DFT results

LiBiS2 (space group R-3m, rhombohedral), biaxial ε∥ = -0.75%, (0001) plane by PBEsol -> volume 20.6 Å³ per atom
CdZn2SeTe2 (space group P2, monoclinic) by r2SCAN -> energy of formation -0.49 eV per atom
silicon (space group C2/m, monoclinic), biaxial ε∥ = +4.5%, (001) plane by r2SCAN -> volume 22.2 Å³ per atom [experimental value: unstrained Si (Fd-3m): volume = 20.02 Å³/atom (diffraction)]
NiCu2Al3 (space group Cmmm, orthorhombic), lattice parameters set to PtCu2Al3 values by r2SCAN -> resistivity at 300 K 9.1 μΩ cm
LuTe (space group P4/nmm) by PBEsol -> calculated band gap 0.00 eV
AcHgO6I (space group P312) by MN15-L -> calculated band gap 2.15 eV
YCu4Zn2 (space group I4/mmm) by LDA -> density of states within about 0.2 eV of the Fermi level 0.446 states/eV per atom
V4SnB2Se (space group P-6m2, hexagonal) by MS2 -> density of states within about 0.2 eV of the Fermi level 0.551 states/eV per atom
VInSbF6 (space group P3) by LDA -> largest spin moment on one atom 2.293 μB
Ta7Pt (space group I4/mmm, tetragonal), -1.5% axial strain in the [100] direction by EAM (force field) -> energy relative to the unstrained cell 2.248 meV/atom, uniaxial stress, positive in tension -2.650 GPa
BaCaBiTaO6 (space group R3, rhombohedral) by r²SCAN+D3(BJ) -> static permittivity 36.7
Ag3AuS2 (space group R-3m, rhombohedral) by PBEsol -> volume 24.6 Å³ per atom [experimental value: Ag3AuS2 (P4132): volume = 19.13 Å³/atom (diffraction)]
Pd3In (space group R-3m, rhombohedral) by r2SCAN -> density of states within about 0.4 eV of the Fermi level 0.728 states/eV per atom
Sc4HfZrIn2 (space group I4/mmm, tetragonal) by r2SCAN -> density 6.140 g/cm³, mean distance to the nearest neighbour 3.119 Å, lattice constant a 4.695 Å, lattice constant c 16.66 Å, mean distance from Zr to its 12 nearest neighbours 3.222 Å, mean distance from Hf to its 12 nearest neighbours 3.222 Å
Ni3PtAl4 (space group Pmmm) by HSE06 -> density of states within about 0.2 eV of the Fermi level 0.237 states/eV per atom
PtMo2S3Se3 (space group P3m1) by r²SCAN+rVV10 -> volume 19.8 Å³ per atom
GeSn4C (space group Cm) by r2SCAN -> mean distance from the Sn site to its first shell of neighbours 2.635 Å
LuRu3B (space group Pm-3m, cubic), lattice parameters set to HfRu3B values by r2SCAN -> mean distance to the nearest neighbour 2.215 Å, mean distance from the Lu site to its 12 nearest neighbours 2.893 Å
RbNa2F3 (space group Immm, orthorhombic) by HISS -> calculated band gap 8.87 eV
RbAu5 (space group P6/mmm, hexagonal) by PBEsol -> resistivity at 300 K 11.5 μΩ cm
InAlWO6 (space group P-31c) by r²SCAN+D3(BJ) -> volume 10.9 Å³ per atom
Ga2AlBN4 (space group P3m1, trigonal) by PET-OMat-S (machine-learned potential) -> elastic constant C44 98.10 GPa, Poisson's ratio (Hill average) 0.368, Vickers hardness (empirical estimate) 8.688 GPa, longitudinal speed of sound in a polycrystal 7.568 km/s, transverse speed of sound in a polycrystal 3.457 km/s, elastic Debye temperature 537.4 K
Sc2Si2S7 (space group C2/m) by HSE06 -> calculated band gap 2.25 eV
Cd2Hg2ZnSe5 (space group Cm, monoclinic), lattice parameters set to Cd2Hg2ZnS5 values by PET-MAD-S 1.6 (machine-learned potential) (remark: without LO-TO splitting) -> top optical phonon 260 cm⁻¹
Al2CO (space group P-4m2), +2% biaxial strain in the (001) plane by PBEsol (remark: without LO-TO splitting) -> top optical phonon 784 cm⁻¹
MAX-phase V2GaC, biaxial ε∥ = -1.5%, (0001) plane by r2SCAN (remark: without LO-TO splitting) -> top optical phonon 716 cm⁻¹
NaLi2Nb3O6 (space group Cm) by PBEsol -> longitudinal speed of sound in a polycrystal 6.918 km/s, transverse speed of sound in a polycrystal 3.893 km/s, elastic Debye temperature 597.2 K
RuRh2Al4 (space group Cmmm, orthorhombic) by rev-vdW-DF2 -> volume 14.8 Å³ per atom
Y6C3Se2S (space group C2/m, monoclinic) by PBEsol -> density of states within about 0.4 eV of the Fermi level 0.153 states/eV per atom
Pd7Cd (space group Fm-3m, cubic), +2.4% axial strain in the [110] direction by optB86b-vdW -> density of states within about 0.2 eV of the Fermi level 1.458 states/eV per atom
KGeP (space group P3m1, trigonal) by PBEsol (remark: doubtful) -> mean electronic relative permittivity 9.691, mean lattice thermal conductivity at 300 K 5.745 W/(m K), lattice thermal conductivity across the c axis at 300 K 6.707 W/(m K), lattice thermal conductivity along the c axis at 300 K 3.821 W/(m K), mean lattice thermal conductivity at 300 K with a single isotope of each element 5.939 W/(m K), long-wavelength refractive index (mean over directions) 3.113
Ba2Sr2Bi2O (space group I4/mmm, tetragonal) by PBEsol (remark: doubtful: the cell and its end members may not have kept one structure) -> energy of mixing from Ba4Bi2O and Sr4Bi2O in the I4/mmm structure 78.29 meV/atom